Q: What does DFT-PBE give for the nickel sulfide NiS (space group Cmc21) (cell parameters taken from MnS)?
A: The density of states within about 0.4 eV of the Fermi level is 1.373 states/eV per atom and the largest spin moment on one atom is 0.689 μB.
Experiment gives unstrained NiS (P63/mmc) an ordered moment of 1.5 μB (for Ni, just below the first-order magnetic transition).

Task: estimate the DFT-r2SCAN result for TiReGe (space group P-62m) (+2% uniaxial strain along [11-20]).
Answer: energy relative to the unstrained cell 4.914 meV/atom and uniaxial stress, positive in tension 5.254 GPa

Q: What does rev-vdW-DF2 give for the lead rhenium selenide PbReSe4 (space group P3m1) (pressurized to 0.5 GPa)?
A: The net magnetic moment is 0.12 μB per atom.

Q: What does rev-vdW-DF2 give for MoSeTe (space group P-6m2)?
A: The elastic constant C33 is 49.46 GPa and the elastic constant C44 is 18.78 GPa.

Task: estimate the DFT (LDA) result for the Pt-Cu-Al compound PtCuAl4 (space group P4/mmm) (pressurized to 2 GPa).
Answer: density of states within about 0.2 eV of the Fermi level 0.358 states/eV per atom

Q: What does HSE06@PBE give for Ruddlesden-Popper Ba2PbO4?
A: The theoretical band gap is 2.35 eV.
When it is measured, the band gap is 1.7 eV (tetragonal, powder).

Task: estimate the DFT-r2SCAN result for the yttrium scandium nitride YSc4N5 (space group Immm) ((001) plane strained biaxially by -0.8%).
Answer: energy relative to the unstrained cell 2.452 meV/atom and mean in-plane stress, positive in tension -3.767 GPa

Task: estimate the MACE-MPA-0+D3(BJ) (machine-learned potential) result for BaPbTi2O6 (space group P4/mmm) (+1% biaxial strain in the (110) plane).
Answer: volume 12.8 Å³ per atom

Q: What does MACE-MPA-0 (machine-learned potential) give for Sc2PN (space group P4/mmm)?
A: The shear modulus (Hill average) is 86.49 GPa, the Young's modulus (Hill average) is 213.0 GPa, the elastic constant C11 is 230.0 GPa, the elastic constant C12 is 113.5 GPa, the elastic constant C13 is 45.65 GPa and the elastic constant C33 is 319.1 GPa.

Q: What does PBE+D3(BJ) give for In3Al3N4Sb2 (space group P3m1)?
A: The volume is 16.9 Å³ per atom.

Q: What does MACE-MPA-0 (machine-learned potential) give for HfZrGe2Si2 (space group C2)?
A: The formation energy is -0.48 eV per atom.

Q: What does DFT-PBE give for Ta2N2PI (space group Pc)?
A: The volume is 20.8 Å³ per atom.

Task: estimate the DFT-PBEsol result for the strontium titanium zinc antimonide SrTiZn4Sb4 (space group P2/m).
Answer: mean distance from the Ti site to its 12 nearest neighbours 3.323 Å

Task: estimate the DFT-PBEsol result for Heusler VFe2Al.
Answer: bulk modulus 239 GPa

Task: estimate the DFT-PBE result for Ti2P4Se (space group P-6m2).
Answer: volume 22.9 Å³ per atom

Task: estimate the PBE+rVV10L result for an isolated sheet of BiSbTe3.
Answer: electron affinity 4.29 eV

Q: What does SevenNet-l3i5 (machine-learned potential) give for W2PdNi (space group Pmmm)?
A: The formation energy is 0.07 eV per atom.

Task: estimate the PET-MAD-S 1.6 (machine-learned potential) result for the silver indium telluride AgInTe2 (space group P-4m2) (remark: without LO-TO splitting).
Answer: highest zone-center phonon frequency 172 cm⁻¹
In experiments on AgInTe2 (I-42d), the highest zone-centre phonon is 168 cm⁻¹ (far-infrared reflectivity).

Task: estimate the PBE+D3(BJ) result for Mo4Se3Te5 (space group Pm) ((001) plane strained biaxially by -1%).
Answer: density of states within about 0.4 eV of the Fermi level 0.335 states/eV per atom, energy relative to the unstrained cell 2.321 meV/atom and mean in-plane stress, positive in tension -1.568 GPa

Task: estimate the DFT-PBE result for B27 FeB ((001) plane strained biaxially by +1.2%).
Answer: volume 8.1 Å³ per atom
In experiments on unstrained FeB (Pnma), the volume is 8.23 Å³/atom (300 K, diffraction).

Q: What does DFT (LDA) give for W3GeSi5 (space group Cm) (-1.5% [010] uniaxial strain)?
A: The energy relative to the unstrained cell is 4.576 meV/atom and the uniaxial stress, positive in tension is -7.344 GPa.

Q: What does DFT-PBE give for Sr2TiN2Br2 (space group I4/mmm) (+0.8% uniaxial strain along [001])?
A: The theoretical smallest direct gap is 0.444 eV.

Task: estimate the r2SCAN+rVV10 result for Sc4GaN5 (space group Immm) (on the lattice of Sc4InN5).
Answer: mean electron effective mass 0.34 electron masses

Task: estimate the GW (G0W0 from PBEsol) result for cubic perovskite CaSnO3 (space group Pm-3m) (at 2.5 GPa).
Answer: theoretical band gap 3.71 eV
As measured, CaSnO3 (Pnma) at ambient pressure has an optical gap of 4.44 eV (at an unstated temperature).